DFT results

Q: What does HSE06 give for Mg3P2 in R-3c?
A: The theoretical band gap is 1.90 eV.
When Mg3P2 (Ia-3) is measured, the band gap is 1.6 eV (approximate value).

Q: What does HSE06 give for orthorhombic NiLuH4 in Cmcm, #63?
A: The theoretical band gap is 0.00 eV.

Q: What does HSE06 give for monoclinic La6SiS3Cl2 in C2/m, #12?
A: The theoretical band gap is 0.00 eV.

Task: estimate the HSE06 result for sarcopside Fe3P2O8 in P2_1/c, #14.
Answer: theoretical band gap 3.93 eV

Task: estimate the HSE06 result for monoclinic TbLa2K3Se6 in C2/m, #12 (remark: 4f levels left out).
Answer: theoretical band gap 2.90 eV

Q: What does HSE06 give for monoclinic VCsOBr4 in C2, #5?
A: The theoretical band gap is 1.86 eV.

Q: What does r²SCAN give for Nb2IrSi2 in C2/m?
A: The theoretical band gap is 0.00 eV.

Q: What does r²SCAN give for monoclinic Al2Ru2La2C in C2/m, #12?
A: The theoretical band gap is 0.00 eV.

Q: What does HSE06 give for tetragonal Ti2Ca2SrO7 in I4/mmm, #139?
A: The theoretical band gap is 3.35 eV.

Q: What does HSE06 give for C5H11CuNO7S in P21?
A: The theoretical band gap is 3.40 eV.

Task: estimate the HSE06 result for Th3P2N2 in R-3m.
Answer: theoretical band gap 1.43 eV

Task: estimate the r2SCAN+rVV10 result for monoclinic In3RbBr6 in P2_1/c, #14.
Answer: theoretical band gap 2.26 eV

Q: What does HSE06 give for monoclinic LaBa2TeO6 in C2/m, #12?
A: The theoretical band gap is 0.00 eV.

Q: What does HSE06 give for FeNbO4 in C2/m?
A: The theoretical band gap is 3.69 eV.
Experimentally, FeNbO4 (alloy, Pbcn) has a band gap of 2.08 eV (photoelectrochemical spectral response).

Q: What does HSE06 give for Y2Si3O3N4 melilite?
A: The theoretical band gap is 4.10 eV.

Task: estimate the HSE06 result for monoclinic BaHfAs2O8 in C2/m, #12.
Answer: theoretical band gap 6.10 eV

Q: What does HSE06 give for rhombohedral Co2CdRbBr8 in R-3, #148?
A: The theoretical band gap is 0.17 eV.

Q: What does r2SCAN+rVV10 give for monoclinic Pb2Cs2Te3 in C2/c, #15?
A: The theoretical band gap is 0.96 eV.

Task: estimate the HSE06 result for Mn2NbV3O12 in Pm.
Answer: theoretical band gap 2.14 eV

Q: What does HSE06 give for monoclinic PmCsSiO4 in P2_1/m, #11 (remark: 4f levels left out)?
A: The theoretical band gap is 6.24 eV.

Task: estimate the r2SCAN+rVV10 result for rhombohedral RhLa7Cl12 in R-3, #148.
Answer: theoretical band gap 0.21 eV

Q: What does HSE06 give for tetragonal SnSrLi2O4 in I-42m, #121?
A: The theoretical band gap is 4.52 eV.

Q: What does HSE06 give for eulytine (Bi4Si3O12)?
A: The theoretical band gap is 5.33 eV.
Measurements on it find an optical gap of 4.35 eV (single crystal, transmission cut-off wavelength).

Task: estimate the HSE06 result for C20H16N4O16Yb2 in P-1.
Answer: theoretical band gap 3.37 eV

Task: estimate the r²SCAN result for CaAg2Si2 in P4/nmm.
Answer: theoretical band gap 0.00 eV

Task: estimate the r²SCAN result for CsNa2HgF6 in C2/m.
Answer: theoretical band gap 0.56 eV

Task: estimate the HSE06 result for Tl2LaBiSe4 in P2/m.
Answer: theoretical band gap 0.97 eV

Task: estimate the HSE06 result for monoclinic Hf2ON2 in P2/c, #13.
Answer: theoretical band gap 3.20 eV

Q: What does HSE06 give for monoclinic Au2Cu2Pd3 in C2/m, #12?
A: The theoretical band gap is 0.00 eV.

Q: What does r2SCAN+U give for rhombohedral SrNiSe2O8 in R-3, #148?
A: The theoretical band gap is 3.86 eV.

Q: What does HSE06 give for monoclinic VSrF5 in P2_1/c, #14?
A: The theoretical band gap is 3.59 eV.

Q: What does r²SCAN give for rhombohedral SrBa6 in R-3m, #166?
A: The theoretical band gap is 0.00 eV.